{"compound": "Ga2AlP3", "space_group": "Imm2", "system": "neutral interstitial H, supercell size: 30 atoms", "method": "GGA-PBE", "calculated largest energy gap near the Fermi level [eV]": 1.393, "calculated gap between the highest occupied and lowest unoccupied levels [eV]": 0.000}
{"compound": "LaI2", "space_group": "I4/mmm", "system": "2D sheet, 2L", "method": "revPBE", "work function φ [eV]": 3.9}
{"compound": "PtNiSi2", "space_group": "Pmc21", "method": "GGA-PBE", "mean atomic volume [Å3/atom]": 14}
{"compound": "ZrSSe", "space_group": "P-3m1", "system": "2D sheet, 4L", "method": "PBE+D3(BJ)", "mean nearest-neighbour distance [Å]": 2.612, "thickness d from the bottommost to the topmost atom [Å]": 21.46, "mean interlayer d-spacing [Å]": 6.040}
{"compound": "rammelsbergite (NiAs2)", "space_group": "Pnnm", "method": "DFT-LDA", "remark": "doubtful", "electronic density of states near the Fermi level (within about 0.2 eV) [states/eV per atom]": 0.365}
{"compound": "HfPt2S6", "space_group": "P-31m", "system": "2D sheet, thickness 1 layer", "method": "PBE+D3(BJ)", "calculated direct band gap [eV]": 1.520}
{"compound": "PtGe2", "space_group": "Pnnm", "system": "(001) facet, 5.8 Å thick film", "method": "GGA-PBE", "electronic density of states near the Fermi level (within about 0.2 eV) [states/eV per atom]": 0.502}
{"compound": "cotunnite-type BaI2", "system": "(001) facet, 16.3 Å thick film", "method": "HSE06@PBE", "calculated direct band gap [eV]": 4.637}
{"compound": "GeSiN2O", "space_group": "P21", "system": "S substitutional on N (next to 2 Ge and 1 Si), with 12.5% sulfur", "method": "GGA-PBEsol", "unit cell dimension a [Å]": 5.385, "b [Å]": 5.023, "lattice constant c [Å]": 5.680, "mean dopant-site bond length (CN = 3) [Å]": 2.301, "relative change in volume per atom [%]": 4.157}
{"compound": "Li8SeS3O16", "space_group": "P1", "method": "GGA-PBEsol", "effective mass of electrons [m_e]": 1.71}
{"compound": "Ga2AlP2As", "space_group": "I-4m2", "system": "(100) facet, 7.8 Å thick film", "method": "r²SCAN", "remark": "doubtful: it includes the strain energy of another functional's geometry", "surface energy [J/m2]": 0.9}
{"compound": "Sc3Al2N5", "space_group": "C2/m", "method": "GGA-PBEsol", "calculated E_gap [eV]": 0.5}
{"compound": "CrAsBr", "space_group": "P3m1", "method": "rev-vdW-DF2", "remark": "doubtful", "electronic density of states near the Fermi level (within about 0.2 eV) [states/eV per atom]": 0.201, "degree of spin polarisation around E_F [%]": 40.49}
{"compound": "YCoGa5", "space_group": "P4/mmm", "system": "Fe substitutional on Co, 1 in every 4 substituted", "method": "BLYP", "electronic density of states near the Fermi level (within about 0.4 eV) [states/eV per atom]": 0.373}
{"compound": "Sn2S3Te", "space_group": "Pm", "method": "DFT-LDA", "electronic density of states near the Fermi level (within about 0.4 eV) [states/eV per atom]": 0.187}
{"compound": "AlCo", "space_group": "P-6m2", "system": "(11-20) facet, 4.1 Å thick film", "method": "GGA-PBEsol", "surface energy [J/m2]": 2.3}
{"compound": "Li2NbBiO6", "space_group": "R-3", "method": "r²SCAN", "C13 [GPa]": 98.74, "C33 [GPa]": 227.8, "C44 [GPa]": 98.92, "isotropic Poisson ratio (VRH)": 0.242, "longitudinal wave velocity of the polycrystalline aggregate [km/s]": 6.373, "transverse elastic wave velocity in the polycrystal [km/s]": 3.716}
{"compound": "PtNiGeSi", "system": "(010) thin film, thickness of about 12 Å, with substitution of the outermost Pt by Ru", "method": "r²SCAN", "work function φ [eV]": 4.4}
{"compound": "ZrTiN2", "space_group": "R-3m", "system": "(10-10) facet, 4.5 Å thick film", "method": "GGA-PBEsol", "work function φ [eV]": 3.5}
{"compound": "Fe2SSe", "space_group": "P4mm", "system": "2D sheet, thickness 1 layer", "method": "DFT-LDA", "remark": "doubtful", "work function φ [eV]": 4.2}
{"compound": "WSSe", "system": "neutral S antisite on the Se site in a sheet, pure-element reservoirs, 36-atom supercell", "method": "GGA-PBEsol", "formation energy E_f [eV]": -0.6}
{"compound": "Sc3AlN", "space_group": "Pm-3m", "system": "Fe substituting for Al, 1 in 7", "method": "GGA-PBEsol", "substitution energy [eV]": 2.3}
{"compound": "Al2O3", "space_group": "R3m", "system": "(11-20) surface, 10.6 Å film", "lab value": "bulk Al2O3 (α (sapphire), R-3c): band gap 8.8 eV", "method": "GGA-PBEsol", "calculated direct band gap [eV]": 3.481}
{"compound": "In2Al2As2PSb", "space_group": "Amm2", "method": "GGA-PBEsol", "D_calc [g/cc]": 4.637, "mean nearest-neighbour distance [Å]": 2.504, "unit cell dimension a [Å]": 4.202, "b [Å]": 8.402, "lattice constant c [Å]": 11.89, "mean bond length at the P site for 4-fold coordination [Å]": 2.520}
{"compound": "In2NAs", "space_group": "R3m", "system": "neutral In vacancy (3-fold site), pure-element reservoirs, 52-atom supercell", "method": "GGA-PBEsol", "remark": "doubtful", "formation energy E_f [eV]": 1.9}
{"compound": "BiSb3Se4Te2", "space_group": "Pm", "system": "2D sheet, 2L", "method": "PBE+D3(BJ)", "ionization energy [eV]": 5.2}
{"compound": "monoclinic ZrO2", "space_group": "P21/c", "system": "N substitutional on O (4-fold site), with 12.5% nitrogen", "lab value": "undoped ZrO2 (P21/c): band gap 5.5 eV", "method": "HSE06@PBE", "calculated largest energy gap near the Fermi level [eV]": 2.748, "calculated gap between the highest occupied and lowest unoccupied levels [eV]": 1.550, "net spin magnetisation per cell [μ_B]": 1, "maximum local spin moment [μ_B]": 0.240}
{"compound": "MnP-type PdSi", "space_group": "Pnma", "system": "(100) facet, 11.1 Å thick film", "method": "DFT-LDA", "work function φ [eV]": 5.0}
{"compound": "CuAu-type NaBi", "system": "neutral Bi self-interstitial, Bi-rich limit, 32-atom supercell", "method": "MACE-MPA-0 (machine-learned potential)", "formation energy E_f [eV]": 1.7}
{"compound": "Pd5PtGe3", "space_group": "Amm2", "system": "(010) facet, 11.5 Å thick film", "method": "GGA-PBEsol", "work function φ [eV]": 4.8}
{"compound": "Pt3SSe5", "space_group": "R3", "system": "2D sheet, 2L", "method": "r2SCAN+rVV10", "calculated E_gap [eV]": 0.4}
{"compound": "Ta2Si", "space_group": "I4/mcm", "system": "As substitutional on Si, 1 in every 8 substituted", "method": "DFT-LDA", "remark": "doubtful: it includes the strain energy of another functional's geometry", "substitution energy [eV]": 0.8}